Simulation summary

| Formula | Space group | Case | Theory | Remark | Result | expt. |
|---|---|---|---|---|---|---|
| anatase TiO2 | - | applied [001]–[100] shear of +1.5% | r²SCAN+D3(BJ)-ATM | - | strain-induced change in total energy 0.402 meV/atom; σ_shear 0.745 GPa | - |
| tetragonal Ti3Au | P4/mmm | +2% biaxial strain parallel to (001) | PET-OMAD-S (machine-learned potential) | - | strain-induced change in total energy 1.356 meV/atom; average of the two in-plane principal stresses (tension taken as positive) 0.763 GPa | - |
| monoclinic CaIn2SiGe | C2/m | - | PBEsol | - | V/N 24 Å³ per atom | - |
| orthorhombic WPd2 | Immm | +2% biaxial strain parallel to (001) | r²SCAN+D3(BJ) | - | electronic DOS in a window of about ±0.2 eV centered on the Fermi energy 0.542 states/eV per atom; ⟨vF⟩ 5.375 10⁵ m/s; strain-induced change in total energy 18.41 meV/atom; average of the two in-plane principal stresses (tension taken as positive) 9.778 GPa | - |
| orthorhombic HfMo | Cmme | with the lattice vectors of TiMo | LDA | - | electronic DOS in a window of about ±0.2 eV centered on the Fermi energy 1.005 states/eV per atom; ⟨vF⟩ 4.336 10⁵ m/s | - |
| orthorhombic Nb3V2 | Fmmm | - | PET-MAD-S 1.6 (machine-learned potential) | - | V/N 16 Å³ per atom | - |
| In2Al2N3As | Pmm2 | - | r2SCAN | - | ρ 5.421 g/cm^3; average nearest-neighbour interatomic distance 2.060 Å; lattice parameter a 3.419 Å; unit cell dimension b 3.585 Å; c-axis length 10.01 Å; mean distance d_avg of the 4 nearest atoms from the As site 2.463 Å | - |
| tetragonal Mg2Rh4GaSi | P4/mmm | - | MACE-MPA-0 (machine-learned potential) | - | bulk modulus B0 169 GPa | - |
| SnSi5N8 | Pm | - | LDA | - | calculated smallest valence-to-conduction band gap at the same k-point 3.132 eV | - |
| CuInSb | Fmmm | - | vdW-DF-C09 | - | electronic DOS in a window of about ±0.2 eV centered on the Fermi energy 0.374 states/eV per atom | - |
| KH2N | P21/m | - | PBEsol | without LO-TO splitting | highest Γ-point phonon frequency 3343 cm-1 | highest zone-centre phonon 3253 cm⁻¹ (powder, 295 K, ATR FT-IR) |
| tetragonal BaRh2Sb2 | I4/mmm | - | TM | - | V/N 24 Å³ per atom | - |